Simulation summary

Formula & Space group & System & Theory & Remark & Result & experiment \\
\hline
CaO2 & Pna21 & - & DFT (PBEsol) & - & volume 12 Å³/atom & - \\
β-tungsten monoboride(100) slab & Cmcm, #63 & 7.9 Å film & DFT (r2SCAN) & - & work function 4.8 eV & - \\
WZnAl2(100) slab & I-4m2, #119 & 7.4 Å film & r2SCAN+D3(BJ) & - & surface energy 2.8 J/m2 & - \\
Cu6InSi & Pmm2, #25 & neutral hydrogen interstitial defect (H_{i}), 32-atom cell, from the pure elements & hybrid DFT (HSE06) & doubtful: it includes the strain energy of another functional's geometry & defect formation energy 0.8 eV & - \\
La8AsTe4S3 & R-3m, #166 & oxygen-on-sulfur substitution (O_{S}), 1 in 6 & mBEEF & - & density of states within about 0.4 eV of the Fermi level 0.440 states/eV per atom & - \\
WPt9Cu2 & P4/mmm & Ni substituting for Cu, 1 in 8 & DFT (r2SCAN) & - & density of states within about 0.4 eV of the Fermi level 0.867 states/eV per atom; spin polarisation near the Fermi level -2.87 % & - \\
rock-salt ZrN & Fm-3m & - & DFT (PBEsol) & - & volume 12 Å³/atom & volume = 11.99 Å³/atom (diffraction) \\
Ba4B2N4O & Cmce, #64 & aluminum-on-boron substitution (Al_{B}), 1 in 8 & hybrid DFT (HSE06) & - & lattice constant a 16.00 Å; lattice constant b 7.317 Å; lattice constant c 7.352 Å; mean distance from the doped site to its 2 nearest neighbours 1.707 Å; change in volume per atom 2.407 % & - \\